Computed values

rVV10 run on zircon-type HoVO4 finished: bulk modulus B0 = 138 GPa [experimental value: bulk modulus = 143 GPa (powder, high-pressure X-ray diffraction in argon)]